Simulation summary

* ordered Mg0.8Zn0.2O (C2/m): AM05 electron band mass 0.32 mₑ
* bcc Ta, under +4.5% shear between [110] and [001]: mBEEF electronic DOS in a window of about ±0.2 eV centered on the Fermi energy 1.332 states/eV per atom, Fermi velocity averaged over the Fermi surface 6.132 10⁵ m/s, tangential stress 2.933 GPa
* FeCN2 (R-3m): AM05 calculated energy gap 0.00 eV
* GaB3N3As (P3m1): HSE12s isotropic shear modulus μ (Hill approximation) 142.9 GPa, Hill-averaged Young's modulus 356.9 GPa, C11 400.6 GPa, C12 170.0 GPa, C13 85.26 GPa, C33 672.3 GPa
* Al4InN2P3 (R3m), (10-10) biaxial strain, ε = +3%: vdW-DF3-opt2 E_strained − E_unstrained 17.48 meV per atom, mean in-plane stress σ_∥ (positive = tensile) 5.330 GPa
* V3W2 (R-3m): PBEsol C33 315.8 GPa, C44 85.44 GPa, polycrystalline Poisson's ratio ν (Hill average) 0.373, longitudinal sound velocity v_l (polycrystalline) 5.214 km s⁻¹, v_t (polycrystal) 2.348 km s⁻¹, Debye temperature derived from elastic moduli 327.1 K
* α-quartz SiO2: PBEsol C44 52.52 GPa, longitudinal sound velocity v_l (polycrystalline) 5.650 km s⁻¹, v_t (polycrystal) 3.916 km s⁻¹, Debye temperature derived from elastic moduli 540.6 K; vs experiment: C44 58.26 GPa (α-quartz), longitudinal speed of sound 5.73 km/s (quartz, natural quartz), transverse speed of sound 4.09 km/s (295 K, Voigt-Reuss-Hill average of measured elastic constants), Debye temperature 602 K (hexagonal, from elastic constants, from elastic data)
* CuAgF6 (R-3), (11-20) biaxial strain, ε = -1.2%: r2SCAN (remark: without LO-TO splitting) ω_max(Γ) 526 1/cm
* Cd2Mg3S2Te3 (R3m), -1% biaxial strain in the (0001) plane: HISS average volume per atom 29.3 Å³/atom
* layered LiCoO2 (R-3m), +3.6% uniaxial strain along [1-100]: SCAN+rVV10 average volume per atom 8.0 Å³/atom; vs experiment: unstrained LiCoO2 (R-3m): volume 8.04 Å³/atom (298 K, diffraction)
* Ni2PdPtSi2 (P4mm), +1.6% strain applied along the [001] axis: PBEsol phonon resistivity ρ_ph perpendicular to c at T = 300 K 12.11 μΩ-cm, c-axis resistivity due to electron-phonon scattering at 300 K 15.55 μΩ-cm, electron-phonon mass enhancement parameter λ 0.135, mean free path of electrons at 300 K 22.21 nm
* Al3Ni2IrY3 (P-62m), in the unit cell of Y3IrPd2Al3: PBEsol electronic DOS in a window of about ±0.2 eV centered on the Fermi energy 0.787 states/eV per atom
* InScLu (P4/nmm): vdW-DF-cx (remark: doubtful: it includes the strain energy of another functional's geometry) ΔH_f -0.30 eV/atom
* IrLiTe2 (P-3m1): PBEsol bulk modulus K 55 GPa
* AgBaSeF (P4/nmm), +1% strain applied along the [100] axis: HSE06 average volume per atom 22.7 Å³/atom
* SnN (P-62m): r²SCAN-L average volume per atom 14.5 Å³/atom
* Ag3ZnPt4La2 (C222), (100) biaxial strain, ε = -2%: r2SCAN electronic DOS in a window of about ±0.2 eV centered on the Fermi energy 0.358 states/eV per atom, E_strained − E_unstrained 8.897 meV per atom, mean in-plane stress σ_∥ (positive = tensile) -3.366 GPa
* HgMg6S6Se (R3m): HSE06 ΔH_f -1.36 eV/atom
* PbPtZr (F-43m): LDA electron band mass 0.81 mₑ
* ordered CaSe0.25Te0.75 (Cmmm): HSE12s calculated energy gap 2.34 eV
* ordered Mg0.5Zn0.5Te (I-42d), (110) biaxial strain, ε = +1%: PBEsol average volume per atom 30.9 Å³/atom
* ordered Cs0.25Rb0.5K0.25H (Cmmm): revPBE0 calculated energy gap 4.48 eV
* Y2N (I4_1/amd): r2SCAN (remark: without LO-TO splitting) ω_max(Γ) 364 1/cm
* ZrGeO4 (I4_1md): MACE-MPA-0 (machine-learned potential) bulk modulus K 179 GPa; vs experiment: ZrGeO4 (I41/a): bulk modulus 238 GPa (high-pressure angle-dispersive powder X-ray diffraction)